We ran r2SCAN on Zr4IrCu [P4/mmm] and found that its cell volume per atom is 19.5 Å^3/atom. We ran r2SCAN+rVV10 on BaIn2P2 [P21/c] and found that its cell volume per atom is 27.4 Å^3/atom. Experiment gives BaIn2P2 (P21/m) a volume of 26.92 Å³/atom (90 K, diffraction).